| Formula | Space group | measured | Theory | Remark | Net magnetic moment [μB per atom] |
|---|---|---|---|---|---|
| NbCuAg | P-6m2 | - | r²SCAN | - | 0.00 |
| Na3Al16Ge2 | Cmmm | - | r2SCAN+rVV10 | - | 0.00 |
| PdTi35N36 | P4/mmm | - | r²SCAN | - | 0.00 |
| palmierite-type Ba3Nb2O8 | - | - | r²SCAN | - | 0.00 |
| Hf2Re6Y | Cmcm, No. 63 | - | r²SCAN | - | 0.00 |
| PdHg3 | Cmcm | - | r²SCAN | - | 0.00 |
| α-PbO2-type O2Ti | - | - | r2SCAN+U | - | 0.00 |
| AlSb | P63mc, No. 186 | - | r²SCAN | - | 0.00 |
| Be6H12Hg | R-3, No. 148 | - | r²SCAN | - | 0.00 |
| B4BaHN5 | Pnma, No. 62 | - | r²SCAN | - | 0.00 |
| Be4GdHg14LiSe20 | P1, No. 1 | - | r2SCAN+rVV10 | the magnetic order is undecided | 0.17 |
| As3CsO6 | P1, No. 1 | - | HSE | - | 0.00 |
| Ti2Rh5B5 | P3m1 | - | r²SCAN | - | 0.00 |
| KNaO21Si10 | P2/c, No. 13 | - | r2SCAN+rVV10 | - | 0.00 |
| ordered Ga0.5Al0.5BO3 | R-3, No. 148 | - | r²SCAN | - | 0.00 |
| Ni25Pr4 | R-3m, No. 166 | - | r²SCAN | 4f moments left out | 0.37 |
| AcSi2 | P42/mmc, No. 131 | - | r2SCAN+rVV10 | - | 0.00 |
| ordered Sn0.75Ge0.25Se | Pmc21, No. 26 | - | HSEsol | - | 0.00 |
| Nb3O8Tl | P21/m, No. 11 | - | r²SCAN | - | 0.00 |
| HfMoPbTa | C2/m, No. 12 | - | GGA-PBEsol | - | 0.00 |
| GeMnPt | P-62m, No. 189 | GeMnPt (P-62c): saturation moment per atom 1.1 μB (powder, 1.8 K, SQUID magnetometry) | r²SCAN | the magnetic order is undecided | 0.00 |
| Li2WO4 | R-3 | - | r²SCAN | - | 0.00 |
| AlO5SrTa | C2/c, No. 15 | - | r²SCAN | - | 0.00 |
| CSi7 | P-43m, No. 215 | - | r²SCAN | - | 0.00 |